Computed values

Al3NiPd(11-20) (P3m1), slab thickness = 6.1 Å / PET-OMat-S (machine-learned potential) / specific surface energy 1.41 J/m^2
ordered Mg0.5Zn0.5O (C2/m), neutral V_Zn, 48 atoms per supercell / r2SCAN / calculated largest energy gap near the Fermi level 3.131 eV / calculated electronic gap between occupied and empty levels 0.000 eV; vs experiment: Mg0.5Zn0.5O (alloy): band gap = 4.5 eV (film)
ZnCdMg2O4 (P4mm), neutral Mg_Cd, 32 atoms per supercell / PBE / mean radial displacement of the defect's first coordination shell (positive outward) -0.119 Å / displacement d_max of the most displaced host atom 0.135 Å
zinc blende Si0.5Ge0.5 (F-43m) / PBE / cell volume per atom 22.1 A^3/atom
η-AuSn4 (Ccce), (001) surface, 13.3 Å film / PBE / vacuum work function 4.23 eV
Ta3HfC4 (Pm-3m), P_C (next to 2 Hf and 4 Ta), 1 out of 16 / r2SCAN / lattice constant a 4.546 Å / average of the 6 shortest interatomic distances from the doping site 2.424 Å / relative change in mean atomic volume 2.853 %
Mo3TaS8 (P-6m2), As_S (site 1 of 4), 1 out of 24 / PBE+D3(BJ) / electronic density of states near the Fermi level (within about 0.4 eV) 0.209 states/eV per atom
PbSO3 (P21/m), (010) surface, 8.1 Å film / r2SCAN / E_vac − E_VBM 6.21 eV
orthorhombic tridymite (silicon dioxide) (C222_1), (1 1 0) slab, slab thickness = 8.8 Å / HSE06@PBE / CBM depth below vacuum 3.97 eV; vs experiment: SiO2 (amorphous): electron affinity = 0.9 eV (300 K, approximate)
ordered Ga0.2Al0.8P (Cm), neutral V_Al (site 3 of 4), 30-site supercell, all Δμ = 0 relative to the elemental phases / PET-OMat-S (machine-learned potential) / energy of formation 5.15 eV
WVN2 (Imm2) / PBE / formation enthalpy -0.73 eV per atom
C54 titanium disilicide / PBE / lattice constant a 4.804 Å / length of lattice vector b 8.261 Å / c 8.564 Å; vs experiment: a = 4.8, b = 8.268, c = 8.552 Å (diffraction, on the paper's own axes)